Computed values

We ran r2SCAN+rVV10 with HSE06 band edges on the point defect Ga_In in ordered AgIn0.5Ga0.5Te2 (I-4, No. 82) (in the growth that favours it most) and found that its defect formation energy at mid-gap is 0.04 eV.

When lacunar spinel GaTa4Se8 is calculated with r²SCAN, the calculated SOC-corrected band gap is 0.00 eV. Experiment gives GaTa4Se8 (F-43m) a band gap of 0.15 eV (cubic lacunar spinel (high-temperature phase), single crystal, four-probe dc resistivity).

When the (100) surface plane of orthorhombic CaTiO3 (Pnma, No. 62) (terminated by 2 O, with Ca beneath, from the bulk band edges) is calculated with r²SCAN, the IP is 6.83 eV.

We ran r2SCAN with HSE06 band edges on the point defect H_i in Cu2 Mo1 O4 (Fddd, No. 70) and found that its N_unpaired (q = +1) is 0.00, its N_unpaired (q = 0) is 1 and its N_unpaired (q = -1) is 0.00.

When PuSnOSe2 (P4/nmm) is calculated with r2SCAN+rVV10, the magnitude of the spin contribution to the plutonium magnetic moment in the presence of SOC is 3.93 Bohr magnetons and the spin contribution to the total magnetic moment with SOC is 4.39 μB per formula unit.

When the (101) surface plane of Cr2 Na2 O7 (P-1, No. 2) (O-terminated, with NaO2 beneath, from the bulk band edges) is calculated with HSE, the IP is 8.49 eV.

When the point defect N_S in Al1 Ga1 S4 Sr1 (P4/nbm, No. 125) is calculated with HSE, the trap level Et − Ev (3+/2+) is 0.41 eV, the trap depth Ec − Et (3+/2+) is 3.33 eV, the trap level Et − Ev (2+/+) is 0.74 eV, the trap depth Ec − Et (2+/+) is 3.01 eV, the trap level Et − Ev (+/0) is 0.80 eV and the trap depth Ec − Et (+/0) is 2.95 eV.

When O vacancy in Ca2Al2Hf2O9 (Pbcn) (site 8d at 0.01 0.23 0.93) is calculated with r2SCAN with HSE06 band edges (remark: further charges may be stable), the N_unpaired (q = +2) is 0.00, the N_unpaired (q = 0) is 0.00, the N_unpaired (q = -1) is 1 and the N_unpaired (q = -2) is 0.00.

When brannerite-type ZnV2O6 (C2/m, No. 12) is calculated with r²SCAN, the ΔEf is -2.33 eV atom⁻¹.

When the point defect Mg_Ga in ordered Ga0.5Al0.5Sb (R3m, No. 160) is calculated with HSE, the trap level Et − Ev (0/-) is 0.03 eV and the trap depth Ec − Et (0/-) is 1.02 eV.

When the (0001) surface plane of ferroelectric BaAl2O4 (BaO-terminated, with Ba3O3 beneath, from the bulk band edges) is calculated with HSE, the electron affinity (EA) is 0.11 eV.

When Si on Ga's site next to interstitial F in InGaZnO4 (P2/m) (an ordered alloy) is calculated with PBE0 (remark: Si_Ga–F_i(+2) can rearrange into a lower defect; Si_Ga–F_i can rearrange into a lower defect; the host may rearrange around Si_Ga–F_i(+2); F_i(+1) can rearrange into a lower defect; F_i can rearrange into a lower defect), the association energy for Si_Ga^• + F_i^• -> (Si_Ga–F_i)^•• (positive means attraction) is -0.27 eV.

We ran r²SCAN on Ca migration by the interstitial mechanism in ZnTe (F-43m) (zinc-blende, charge +2) and found that its 3D migration energy barrier Em is 1.37 eV.

When the (103) surface of AgCuAl2S4 (I-42m) (ending in half a plane of Ag over S, from the bulk band edges) is calculated with HSE, the IP is 6.02 eV.

When S on O's site in CaSeO4 (I41/a) (in equilibrium with the phases into which the crystal would decompose) is calculated with r2SCAN with HSE06 band edges, the defect formation energy at mid-gap is 7.54 eV.

When a random alloy of Mo0.75Zr0.25Se2 (R3m) is calculated with r2SCAN+rVV10, the E_mix is 63.7 meV per atom, the regular-solution coefficient of the mixing energy is 1.019 eV per shared site, the net spin magnetic moment per atom is 0.02 μB per atom, the density is 6.48 g/cm3 and the excess volume over the linear Vegard interpolation between end members is -1.1 %.

We ran r2SCAN+rVV10 with HSE06 band edges on interstitial H in 1T-TiS2 (P-3m1) and found that its trap level Et − Ev (+/0) is 0.62 eV and its trap depth Ec − Et (+/0) is 0.00 eV.

We ran r²SCAN on the (13-1) surface plane of As3 Ge1 Zn2 (Cc, No. 9) (terminated by a half-occupied layer of As, with Zn2Ge beneath) and found that its vacuum work function is 5.21 eV.

When the V_O–Zr_Sc pair in cubic Sc2O3 is calculated with PBE0, the trap level Et − Ev (3+/2+) is 3.38 eV, the trap level Et − Ev (2+/+) is 4.05 eV, the trap level Et − Ev (+/0) is 5.26 eV, the trap level Et − Ev (0/-) is 5.66 eV and the trap level Et − Ev (-/2-) is 5.98 eV.

We ran r²SCAN on the (001) surface plane of Ba1 Mo3 O10 (P2_1/c, No. 14) (O-terminated, with O and Ba beneath, from the bulk band edges) and found that its electron affinity (EA) is 4.29 eV.

We ran r²SCAN on the (100) surface plane of Na2 O5 Te2 (C2/c, No. 15) (O-terminated, with NaO beneath) and found that its energy of filled surface states above the top of the valence band is 0.28 eV and its half the trace of the surface stress tensor (tensile positive) is 0.7 N/m.

We ran r2SCAN+U on the (111) surface plane of double perovskite Sr2CrTaO6 (terminated by a half-occupied layer of Cr, with SrO3 beneath, from the bulk band edges) and found that its electron affinity (EA) is 1.42 eV.

We ran r2SCAN+rVV10 on a random alloy of Cd0.114Mg0.886Se (P63mc) and found that its average Cd–Se bond length is 2.64 Å and its average Mg–Se bond length is 2.57 Å.

We ran r²SCAN on Cu3 Nb2 O8 (P-1, No. 2) and found that its minimum niobium–oxygen bond distance d_min is 1.85 Å and its minimum copper–oxygen bond distance d_min is 1.91 Å.